DFT results

the Ag3 Au4 (110) surface in Immm (thickness t = 11.7 Å) was studied in LDA, where its DOS near EF (about ±0.2 eV) equals 0.283 states/eV per atom.
Within PBEsol, Pt6 Ta1 V1 in Pmm2 is found to have a mean atomic volume of 14.9 Å^3/atom.
Within HSE06, Si at the As position (site 3 of 4) in ordered In0.875Al0.125P0.5As0.5 in Pm (x_Si = 12.5%) is found to have a calculated maximum gap around the Fermi energy of 0.744 eV and a calculated E_gap (HOMO-LUMO) of 0.000 eV.
Within SevenNet-0 (machine-learned potential), the O5 Ta1 V1 (100) surface in P4/n (thickness t = 6.8 Å) is found to have a surface energy of 0.53 J/m^2.
W substituting for Nb in NbCrN in P4/nmm (1 in 8) was studied in LAK (remark: doubtful: it includes the strain energy of another functional's geometry), where its energy of substitution equals 2.05 eV.
Within PBEsol, the Ba1 Bi1 Y1 (001) surface in I4/mmm (thickness t = 9.1 Å) is found to have a surface energy of 0.28 J/m^2.
the Fe1 Ni2 (001) surface in Cmcm (thickness t = 8.7 Å) was studied in r2SCAN+rVV10, where its DOS near EF (about ±0.2 eV) equals 0.632 states/eV per atom, its spin polarization near the Fermi level equals -56.63 % and its highest spin magnetic moment among all atomic sites equals 3.316 μ_B.
Se at the I position (next to 2 Ga, 3 K and 1 Na) in Ga1 I4 K2 Na1 in P2/m (x_Se = 25%) was studied in HSE06 (remark: doubtful), where its total spin moment ms of the cell equals 0.333 μ_B and its highest spin magnetic moment among all atomic sites equals 0.117 μ_B.
Ga1 Ge3 Pd4 Y2 in C222 was studied in HSE06, where its DOS near EF (about ±0.4 eV) equals 0.389 states/eV per atom.
Within PET-OMAD-S (machine-learned potential), the neutral Ir vacancy (site 3 of 3) in Ca2 Ge3 Ir4 Zn1 in P-4m2 (vs. pure elements, 30 atoms/cell) is found to have a defect formation enthalpy ΔHf of 0.65 eV.
The (100) surface of Ag5Se2S in Imm2 (6.6 Å film) was studied in r2SCAN (remark: doubtful: it includes the strain energy of another functional's geometry), where its surface energy equals 0.29 J/m^2.
Neutral antisite Ga on the Te sublattice (site 2 of 3) in ordered Ga2Se1.5Te1.5 in Cm (vs. pure elements, 30 atoms/cell) was studied in LDA (remark: doubtful: it includes the strain energy of another functional's geometry), where its defect formation enthalpy ΔHf equals 1.69 eV.
Within LDA, Ca2Bi3 in C2/m is found to have a DOS near EF (about ±0.2 eV) of 0.479 states/eV per atom.
Within rVV10, Ca3 I17 Mn6 S1 in Cm is found to have a highest spin magnetic moment among all atomic sites of 4.516 μ_B.
Within PBEsol, the Co1 Mo3 Ni2 Si3 (100) surface in Imm2 (thickness t = 3.7 Å) is found to have a DOS near EF (about ±0.2 eV) of 1.006 states/eV per atom.
A sheet of PtSe2Br2 in C2/m (3 layers) was studied in r2SCAN+rVV10, where its cleaving energy equals 0.33 J/m^2.
Within r2SCAN, the Bi1 C4 Y8 (110) surface in C2/m (thickness t = 3.5 Å) is found to have a surface energy of 1.03 J/m^2.
DyTaO4 in P2/c was studied in r2SCAN (remark: not the ground state), where its mean atomic volume equals 12.3 Å^3/atom. When it is measured, the volume is 12.36 Å³/atom (diffraction).
Within v2-sregTM, Ge3 La1 Os1 in I4mm is found to have a DOS near EF (about ±0.4 eV) of 0.369 states/eV per atom.
Within rVV10, a 2D form of ordered In0.875Ga0.125Se in Cm (2 monolayers) (remark: doubtful) is found to have an electron affinity χ of 4.96 eV.
Within HSE06, the ordered InAs0.8Sb0.2 (100) surface in Imm2 (thickness t = 8.7 Å) (remark: doubtful: it includes the strain energy of another functional's geometry) is found to have a surface energy of 0.48 J/m^2.
Within PBEsol, Ta at the vanadium position (6-fold site) in Hf1 Nb1 O8 V2 in Cm (1/6 substitution) is found to have a DOS near EF (about ±0.4 eV) of 0.274 states/eV per atom, a spin polarization near the Fermi level of 94.49 %, a total spin moment ms of the cell of 9 μ_B and a highest spin magnetic moment among all atomic sites of 1.451 μ_B.
Within PBEsol, Cu4 In4 La3 in I-43m is found to have a ρ of 7.646 g/cc, a mean nearest-neighbour distance of 2.700 Å, a unit-cell edge length a of 7.889 Å and a mean interatomic distance between indium and its 4 nearest neighbouring atoms of 2.648 Å.
Within HSE06, Zn2SeTe in R3m is found to have a mean atomic volume of 26.0 Å^3/atom.
The neutral Pt vacancy (next to 2 Ag and 10 Pt) in Ag3 Pt13 in P-6m2 (48 atoms per supercell) was studied in mBEEF, where its DOS near EF (about ±0.4 eV) equals 1.030 states/eV per atom.
The neutral In self-interstitial in Hf2 In1 N1 in P6_3/mmc (32 atoms per supercell) was studied in r2SCAN, where its DOS near EF (about ±0.4 eV) equals 0.333 states/eV per atom.
Ti4Co3IrGe4 in Pm was studied in MS0, where its DOS near EF (about ±0.4 eV) equals 0.674 states/eV per atom.
Sc at the La position in Ca1 Fe2 La1 O6 in Pmn2_1 (1/4 substitution) was studied in r2SCAN, where its unit-cell edge length a equals 7.627 Å, its length of lattice vector b equals 5.462 Å, its c-axis lattice parameter equals 5.370 Å, its average nearest-neighbor distance at the 12-coordinate dopant site equals 2.585 Å and its ΔV/V (per-atom volumes) equals -1.543 %.
Within SOGGA, Nb8Cu3NiAl12 in R-3m (remark: doubtful: it includes the strain energy of another functional's geometry) is found to have an E_form of -0.44 eV per atom.
The (11-20) surface of Sc4IrCoNi2 in R-3m (11.1 Å film) was studied in r2SCAN, where its surface energy equals 1.64 J/m^2.
The neutral Li vacancy (site 3 of 5) in Li8 O16 Se3 Te1 in P2 (28 atoms per supercell) was studied in mBJ (remark: doubtful: the cell, or its vacuum, may be too small for this result), where its highest spin magnetic moment among all atomic sites equals 0.498 μ_B.
Within PET-MAD-S 1.6 (machine-learned potential), the neutral Te vacancy in Sr1 Te2 in I4/mcm (Te-rich limit, 48-atom supercell) is found to have a defect formation enthalpy ΔHf of 1.13 eV.